Simulation summary

| Formula | Space group | Case | Method | Remark | Result | experimental value |
|---|---|---|---|---|---|---|
| TiTaSi4 | #22 | neutral Ti vacancy defect (Vac_Ti), 36-atom cell, from the pure elements | r²SCAN+SOC | doubtful: it includes the strain energy of another functional's geometry | defect formation energy 4.00 eV | - |
| ordered MoTe0.5Se1.5 | - | two-dimensional structure | DFT-PBEsol | doubtful | work function 4.72 eV | - |
| CdSnSb2 | #160 | - | DFT-PBEsol | - | energy of formation 0.04 eV/atom | - |
| K3BaSe2Cl | P4/mmm | Te substituting for Cl, 1 in 4 | DFT (r2SCAN) | - | substitution energy 3.04 eV | - |
| NbS2Cl2 | C2/m | sheet, 2 layers | PBE+D3(BJ) | - | ionization energy 5.54 eV | - |
| Pb4SnSeTe2S2 | #44 | - | DFT-PBE | - | density 7.271 g/cm³; mean distance to the nearest neighbour 3.000 Å; lattice constant a 4.394 Å; lattice constant b 6.265 Å; lattice constant c 22.33 Å; mean distance from Te to its 6 nearest neighbours 3.197 Å | - |
| TiSi5C6 | #156 | neutral C vacancy defect (Vac_C) (site 5 of 6), 48-atom cell | DFT-PBEsol | - | mean outward shift of the defect site's first shell of neighbours 0.057 Å; largest shift of a host atom 0.062 Å | - |
| ordered Sn0.1875Si0.125Ge0.6875 | #6 | - | SevenNet-l3i5 (machine-learned potential) | - | shear modulus (Hill average) 23.00 GPa; Young's modulus (Hill average) 60.98 GPa; highest zone-centre vibration of the computed cell 333.9 cm⁻¹; energy of mixing from Sn5Ge11 and Si5Ge11 in the Pm structure 17.06 meV/atom; Poisson's ratio (Hill average) 0.326; Vickers hardness (empirical estimate) 3.472 GPa | - |
| ordered Sn0.25Si0.25Ge0.5 | #156 | - | DFT-PBE | - | volume 25.8 Å³/atom | - |
| MnP | - | (001) film, about 9 Å thick | DFT-PBE | - | net moment 0.91 μB/atom | - |
| Zr3CN2 | #164 | (10-10) surface, 5.7 Å film | DFT-PBE | - | surface energy 2.60 J/m2 | - |
| BiPTa2O4S4 | #8 | two-dimensional structure, 1 layer | PBE+D3(BJ) | - | cleavage energy 0.35 J/m2 | - |
| tetragonal RbNaH2 | P4/mmm | K on the Rb site, sublattice concentration 1/8 | DFT (r2SCAN) | - | lattice constant a 3.904 Å; lattice constant c 5.533 Å; mean distance from the doped site to its 6 nearest neighbours 2.691 Å; change in volume per atom -1.738 % | - |
| Nb2CN | #44 | (100) surface, 7.4 Å film | SevenNet-0 (machine-learned potential) | - | surface energy 1.98 J/m2 | - |
| SrRuO3 (SRO) | #74 | N-for-O substitution (N_O) (5-fold site), 1 in 18 | DFT (r2SCAN) | - | lattice constant a 5.582 Å; lattice constant b 7.724 Å; lattice constant c 5.629 Å; mean distance from the doped site to its 2 nearest neighbours 1.783 Å; change in volume per atom 0.011 % | - |
| Sn4Si4C5Ge3 | Pm | - | optB86b-vdW | - | density of states within about 0.4 eV of the Fermi level 0.143 states/eV per atom | - |
| WZ indium phosphide | - | (11-20) surface, 8.3 Å film | DFT-PBE | - | electron affinity 3.88 eV | InP (zincblende, F-43m): electron affinity 4.38 eV |
| Ga3Al2As5 | Cm | Zn substituting for Ga (site 1 of 3), 1 in 9 | MS2 | - | calculated widest gap near the Fermi level 1.043 eV; calculated gap between filled and empty levels 0.000 eV | Al0.40Ga0.60As (alloy, F-43m): band gap 1.92 eV (film, 296 K, band-edge photoluminescence peak energy, composition by AES) |
| ordered Cd0.5Hg0.5S | #156 | (11-20) surface, 4.1 Å film | PET-MAD-S 1.6 (machine-learned potential) | - | surface energy 0.28 J/m2 | - |
| wurtzite AlN | P63mc | (10-10) surface, 13.6 Å film | optB86b-vdW | doubtful: it includes the strain energy of another functional's geometry | surface energy 2.52 J/m2 | - |
| FeB-type titanium monosilicide | #62 | (001) surface, 9.9 Å film | rev-vdW-DF2 | - | work function 4.32 eV | - |
| Si3Ge3N8 | C2 | - | revTPSS | doubtful: it includes the strain energy of another functional's geometry | energy of mixing from Si3N4 and Ge3N4 in the I-43d structure 1.042 meV/atom | - |
| PdPtAs4 | #2 | - | DFT-PBEsol | - | calculated band gap 0.32 eV | - |
| Fe3Ni | Fm-3m | - | DFT (r2SCAN) | - | bulk modulus 189 GPa | - |
| PbSnSTe | R3m | (11-20) surface, 4.3 Å film | DFT (LDA) | - | surface energy 0.30 J/m2 | - |
| NbTi3O8 | #12 | - | DFT (LDA) | doubtful | density of states within about 0.4 eV of the Fermi level 0.352 states/eV per atom | - |
| Ta5NbN6 | #8 | neutral N interstitial (N_i), 24-atom cell, from the pure elements | PET-OMAD-S (machine-learned potential) | - | defect formation energy 0.95 eV | - |
| ordered Al0.2Sc0.8N | #87 | (100) surface, 3.5 Å film | PET-OMat-S (machine-learned potential) | - | surface energy 1.56 J/m2 | - |
| InTe (indium monotelluride) | #194 | - | MACE-MPA-0 (machine-learned potential) | - | energy of formation -0.29 eV/atom | InTe (I4/mcm): formation enthalpy -17.2 kcal/mol (298 K) |
| ordered In0.75Ga0.25Te0.25Se0.75 | #156 | - | PBE+D3(BJ) | - | volume 29.2 Å³/atom | - |
| Hf2ZrTaSi8 | C222 | - | DFT-PBE | - | mean distance from Ta to its 14 nearest neighbours 2.928 Å | - |
| Au2P3 | #12 | Ag-for-Au substitution (Ag_Au) (2-fold site), 1 in 12 | DFT-PBE | - | lattice constant a 5.975 Å; lattice constant b 14.63 Å; lattice constant c 4.764 Å; change in volume per atom 0.043 % | - |